First-principles data

Cs₃TeF (space group Pm3̄m)
functional: HSE06
calculated E_gap: 3.16 eV

GeSe (space group Cmcm)
functional: r2SCAN+D4
calculated E_gap: 0.00 eV
experimental value: GeSe (Pnma): band gap 1.08 eV (indirect)

Ca₅Al₂Sb₆ (space group Pbam)
functional: r2SCAN+rVV10
calculated E_gap: 0.37 eV
experimental value: optical gap 0.65 eV (Ca5Ga2As6 type, optical absorption)

CsCaP (space group P4/nmm)
functional: r2SCAN
calculated E_gap: 1.91 eV

LiNO₃ (space group R3̄c)
functional: HSE06
calculated E_gap: 5.20 eV

Dy₃Au₃P₄ (space group I4̄3d)
functional: HSE06
remark: 4f levels left out
calculated E_gap: 1.60 eV

Ba₁₆HfSn₇O₃₂ (space group C2/m)
functional: r2SCANh
calculated E_gap: 4.52 eV

zircon-type YVO₄
functional: DD-RSH-CAM with spin-orbit coupling
calculated E_gap: 6.11 eV
experimental value: band gap 3.8 eV (zircon, single crystal, optical absorption and reflectance)

Ga₂SbP (space group R3m)
functional: r2SCAN+rVV10
remark: without spin-orbit coupling
calculated E_gap: 0.00 eV

OsMo₇Se₁₆ (space group P1)
functional: r2SCAN+rVV10
calculated E_gap: 0.24 eV

sulvanite-type Cu₃TaTe₄
functional: DD-r2SCANH with spin-orbit coupling
calculated E_gap: 1.70 eV

GaAl₃₁C₁₆Se₈S₈ (space group P1)
functional: r2SCANh
calculated E_gap: 2.40 eV